Crystal, Space group, Case, Functional, Remark, Result, experiment
cubic BaZrO3, Pm-3m, "Br substituting for O, 1 in 24", r2SCAN, -, calculated largest E_g near the Fermi energy 3.522 eV; calculated energy separation between the highest filled and lowest empty states 0.000 eV, "undoped BaZrO3 (cubic perovskite, Pm-3m): band gap = 4.74 eV (UV-visible transmittance)"
Cu2 O2 Sr1, No. 70, "Ga substitutional on Cu (Ga_{Cu}), 1 in 12", RS-DDH, -, calculated largest E_g near the Fermi energy 2.264 eV; calculated energy separation between the highest filled and lowest empty states 2.264 eV, "Cu2 O2 Sr1 (phase not stated): band gap = 3.3 eV (approximate, p-type)"
Ga5 In3 S2 Se6, No. 156, -, HSE06+D3(BJ), -, calculated largest E_g near the Fermi energy 1.308 eV; calculated energy separation between the highest filled and lowest empty states 1.308 eV, -
Al4N3P, Pm, "As substituting for P, 1 in 4", DD-r2SCANH, -, calculated largest E_g near the Fermi energy 1.751 eV; calculated energy separation between the highest filled and lowest empty states 1.751 eV, -
ilmenite NiTiO3, No. 148, "Rh substitutional on Ni (Rh_{Ni}), 1 in 8", HSE06, not the ground state, calculated largest E_g near the Fermi energy 2.366 eV; calculated energy separation between the highest filled and lowest empty states 0.000 eV; net μ_spin per cell 13 μB; maximum spin magnetic moment on a single atom 1.714 μB, -
Li4MoO5, P-1, "Se substituting for O (site 1 of 5), 1 in 20", r2SCAN, doubtful: the cell isn't fully relaxed, calculated largest E_g near the Fermi energy 1.907 eV; calculated energy separation between the highest filled and lowest empty states 1.907 eV, -
two-layer pseudowollastonite (CaSiO3), -, "Lu substitutional on Ca (Lu_{Ca}) (site 2 of 2), 1 in 6", HSE06, -, calculated largest E_g near the Fermi energy 6.077 eV; calculated energy separation between the highest filled and lowest empty states 0.000 eV, -
Bi1 In1 S4 Zn1, No. 74, "neutral Zn vacancy (V_{Zn}), 28-atom cell", HSE06, "doubtful: the moment doesn't fit the electron count, so bands are partly filled on this k-mesh", calculated largest E_g near the Fermi energy 1.072 eV; calculated energy separation between the highest filled and lowest empty states 0.000 eV; net μ_spin per cell 1.75 μB; maximum spin magnetic moment on a single atom 0.157 μB, -
GaAl5P3Sb3, Pmm2, "neutral P-on-Al antisite (next to 4 P), 24-atom cell", HSE06, -, calculated largest E_g near the Fermi energy 0.306 eV; calculated energy separation between the highest filled and lowest empty states 0.306 eV, -
mcbirneyite (Cu3V2O8), -, "W substitutional on vanadium (W_{V}), 1 in 4", HISS, doubtful, calculated largest E_g near the Fermi energy 1.063 eV, "undoped Cu3V2O8 (P-1): band gap = 2.18 eV (powder, diffuse reflectance)"
I2 S2 Ti1, No. 12, -, HSE06+D3, -, calculated largest E_g near the Fermi energy 1.694 eV; calculated energy separation between the highest filled and lowest empty states 1.694 eV, -
Ca1 Na2 O4 Zn2, No. 12, "Ga substitutional on Zn (Ga_{Zn}), 1 in 6", PBEsol+D3(BJ), -, calculated largest E_g near the Fermi energy 1.736 eV; calculated energy separation between the highest filled and lowest empty states 0.000 eV, -
F6 Fe1 Tl1, No. 148, "neutral Li interstitial defect (Li_{i}), 32-atom cell", r2SCAN, -, calculated largest E_g near the Fermi energy 1.876 eV; calculated energy separation between the highest filled and lowest empty states 0.000 eV, -
Cd1 In4 O8 Zn1, No. 12, "neutral Zn self-interstitial (Zn_{i}), 28-atom cell", r2SCAN+D4, -, calculated largest E_g near the Fermi energy 0.309 eV; calculated energy separation between the highest filled and lowest empty states 0.000 eV, -
2H-SiC, -, -, GW (G₀W₀@HSE06), -, calculated largest E_g near the Fermi energy 3.395 eV; calculated energy separation between the highest filled and lowest empty states 3.395 eV, band gap = 3.3 eV (2H)
Cl2 H8 Mn1 N4, No. 12, -, GW (G₀W₀@r2SCAN), -, calculated largest E_g near the Fermi energy 5.658 eV; calculated energy separation between the highest filled and lowest empty states 5.658 eV, -